Simulation summary

HSE predicts that Cu2AgPSe4 (I-42m, #121) has a calculated minimum direct band gap of 1.25 eV and a calculated SOC-corrected band gap of 1.21 eV.

AFQMC on cohesion (with the RPA's size correction) predicts that SnGa2MgN4 (I-4, #82) has an AFQMC atomization energy per atom of 4.35 eV/atom and a correlation fraction of the cohesive energy (E_coh^corr/E_coh) of 48.5 %.

HSEsol gives ordered ZnTe0.25Se0.75 (P-43m, #215) a net spin moment of 0.0 Bohr magnetons per atom.

AFQMC on cohesion (with the RPA's size correction) gives ordered Sr0.5Ca0.5AlSiN3 (P1, #1) an AFQMC atomization energy per atom of 5.575 eV/atom and a correlation fraction of the cohesive energy (E_coh^corr/E_coh) of 37 %.

r²SCAN gives Al2Fe3 (R-3m, #166) a mass density of 5.43 g/cm^3, an energy above the convex hull of competing phases of 133 meV per atom, a cohesive energy of the solid of 4.34 eV/atom and an electronic DOS g(EF) of 0.45 per eV per atom.

diffusion Monte Carlo on cohesion (with LDA's fixed nodes) predicts that SiSe (Cmc21, #36) has an E_coh (DMC) of 3.95 eV/atom.

r²SCAN predicts that the (211) surface of LiCaBi (F-43m) has a surface energy γ of 0.6 J m-2.

r2SCAN+U+rVV10 gives Rb6Na2MnW6O24·12H2O (R-3m, #166) a volume of 12 Å3/atom.

r²SCAN predicts that RuCuO4 (Cmmm, #65) has a maximum atomic magnetic moment μ_max of 0.65 μ_B, a magnetic polarization J of 0.00 T, an abs((N_↑ − N_↓)/(N_↑ + N_↓)) at EF of 0.00 % and a FM stabilisation energy against the most favourable competing order of -33 meV per magnetic atom.

In the lab, Sr3SnO (Pm-3m) shows a density of 4.78 g/cm³ (perovskite type). r2SCAN+rVV10 gives antiperovskite Sr3SnO (Pm-3m) a mass density of 4.92 g/cm^3, an energy above the convex hull of competing phases of -65 meV per atom, a cohesive energy of the solid of 4.17 eV/atom and an electronic DOS g(EF) of 0.00 per eV per atom.

r²SCAN predicts that the (010) surface of NbNi12Sb3 (Pmm2) (no spin) has a surface energy γ of 1.5 J m-2.

r²SCAN predicts that ordered Na0.5Li0.5BNH5 (P-1, #2) has a net spin moment of 0.0 Bohr magnetons per atom.

r²SCAN gives CdAg2SiTe3Se (Cm, #8) a volume of 30 Å3/atom.

r²SCAN predicts that GaNa5Ge2(110) surface (Ibam, #72) has a surface energy γ of 0.3 J m-2.

spin-polarised G0W0 from HSE06 (with r2SCAN+U's spin-orbit coupling added) predicts that FeMg3O4 (C2/m, #12) has a CBM spin splitting (G0W0+SOC, HSE06 starting point) of 0.00 eV, a G0W0(HSE06) quasiparticle gap including SOC of 3.81 eV and an energy of the lowest unoccupied d state above the CBM (G0W0 on HSE06, with SOC) of 0.23 eV.

PBEsol+DMFT at 600 K with a fixed double counting, paramagnetic gives Gd12Co6Pb (Im-3) a paramagnetic DMFT band gap of 0.0 eV, a mass renormalisation factor within DMFT of 1.17, an electronic specific heat coefficient γ per formula unit from dynamical mean-field theory of 20.0 mJ/(mol K²), a maximum DMFT instantaneous local moment √⟨m_z²⟩ of 1.43 μ_B and a largest screened local moment along one axis from paramagnetic DMFT of 0.14 μ_B.

r²SCAN predicts that CoFe6Si (R3m, #160) has a volume of 11 Å3/atom.

the RPA on formation and cohesion (on r2SCAN's orbitals) gives full-Heusler AlFeCo2 a RPA cohesive energy of 4.27 eV/atom.

r²SCAN gives Fe7Mn6(10-11) surface (R-3m, #166) a surface energy γ of 2.1 J m-2.

PBEsol+DMFT at 600 K with a fixed double counting, paramagnetic gives Ga6Fe6Sc (Immm, #71) a paramagnetic DMFT band gap of 0.0 eV, a maximum DMFT instantaneous local moment √⟨m_z²⟩ of 2.19 μ_B and a largest screened local moment along one axis from paramagnetic DMFT of 1.51 μ_B.

r²SCAN predicts that the (110) surface of Cu3AsTe4 (I-42m) has a surface energy γ of 0.3 J m-2.

r²SCAN predicts that Ta2Ti3C4 (C2/m, #12) has a heat of formation of -0.9 eV/atom.

In experiments on In0.75Al0.25P (alloy, P63mc), the band gap is 2.05 eV (nanostructure, 300 K, cathodoluminescence). GW (G0W0 from HSE06) predicts that ordered In0.75Al0.25P (I-42m, #121) has a calculated VBM–CBM gap of 2.3 eV.

HSE gives AgK2As (Cmcm, #63) a calculated VBM–CBM gap of 1.7 eV.